First-principles data

| Compound | Symmetry | Case | lab value | Theory | Remark | Result |
|---|---|---|---|---|---|---|
| bcc Fe | Im-3m | - | bulk modulus 160 GPa (bcc) | PBEsol | - | bulk modulus K 227 GPa |
| monoclinic O2W | P21/c, #14 | - | - | rVV10 | - | m_spin(W) 0.00 μB |
| Heusler AlMn2V | Fm-3m, #225 | - | - | B3LYP | - | average volume per atom 15.0 Å³ per atom |
| cubic O7P2Si | Pa-3, #205 | - | - | HSE06+D3 | - | E_f -2.43 eV atom⁻¹ |
| FeSi2 | Cmce, #64 | - | - | BEEF-vdW | - | m_spin(Fe) 0.00 μB |
| orthorhombic perovskite O3PbSr | - | based on the r2SCAN crystal structure | band gap 1.76 eV (optical) | TASK | - | calculated bandgap energy 1.19 eV |
| α-KHF2 | I4/mcm | - | highest zone-centre phonon 1450 cm⁻¹ (infrared absorption between 90 and 293 K) | HSE06+D3 | without LO-TO splitting | maximum zone-center phonon frequency (no LO-TO splitting) 1418 1/cm |
| CsHgSe3Y | Cmcm, #63 | - | band gap 2.54 eV (orthorhombic, single crystal, (001) face, measured on (001) crystal face) | r2SCANh | - | calculated bandgap energy 2.42 eV |
| LuMnO3 | P63cm | - | - | PBEsol | - | G_iso 76.3 GPa; E_iso 200 GPa; Poisson's ratio (polycrystalline average) 0.308; stiffness matrix element C11 233 GPa; stiffness matrix element C12 120 GPa; stiffness matrix element C13 132 GPa |
| huebnerite MnO4W | - | - | bulk modulus 131 GPa (single crystal, high-pressure single-crystal diffraction of Macavei and Schulz) | PBE+U, under hydrostatic pressure | - | bulk modulus K 120 GPa |
| perovskite CaCl3Cs | - | - | - | HSEsol | - | calculated bandgap energy 6.69 eV |
| rock-salt PbSe | Fm-3m, #225 | - | zone-centre TO phonon 44 cm⁻¹ (300 K) | rev-vdW-DF2 | - | transverse optical phonon frequency at the Γ point 48.0 1/cm |
| lacunar spinel GaNb4S8 | - | - | volume 19.15 Å³/atom (50 K, diffraction) | optB88-vdW | - | average volume per atom 19.5 Å³ per atom |
| tetragonal Na3PS4 | P-421c, #114 | - | band gap 4.05 eV (powder, UV-vis diffuse reflectance) | r2SCAN+D4 | - | calculated bandgap energy 2.65 eV |
| monoclinic GaTe | C2/m, #12 | - | - | PBE+D3 | - | highest vibrational frequency at Γ including longitudinal-transverse optical splitting 277 1/cm |
| O4SiZn2-I | - | - | formation enthalpy -2.4233 eV/atom (298 K) | HSE06 | - | E_f -2.17 eV atom⁻¹ |
| L12 Rh3Sc | - | - | formation enthalpy -206.8 kJ/mol (powder, direct synthesis calorimetry) | r2SCAN+rVV10 | - | E_f -0.64 eV atom⁻¹ |
| D024 Pd3Zr | - | - | formation enthalpy -338 kJ/mol | rev-vdW-DF2 | - | E_f -0.86 eV atom⁻¹ |
| B2 MgY | Pm-3m, #221 | - | bulk modulus 42 GPa (Voigt average from measured stiffnesses) | rVV10 | - | bulk modulus K 42 GPa |
| cubic Laves phase Cr2Nb | - | - | - | r2SCAN+rVV10 | - | magnetic moment 0.00 μB/atom |
| zircon (O4SiZr) | - | - | - | PBE0 | - | calculated smallest direct band-gap energy Eg,dir 7.56 eV |
| rock-salt ClK | Fm-3m, #225 | - | zone-centre LO phonon 214 cm⁻¹ (infrared reflectivity oscillator fit) | r2SCAN+D3 | - | highest vibrational frequency at Γ including longitudinal-transverse optical splitting 217 1/cm; wavenumber of the LO mode at the zone centre 217 1/cm |
| ISbSe | Pnma, #62 | - | volume 31.15 Å³/atom (diffraction) | revPBE+D3 | - | average volume per atom 29.7 Å³ per atom |
| FeRh2Sn | I4/mmm, #139 | - | - | r2SCAN0 | - | average volume per atom 14.7 Å³ per atom |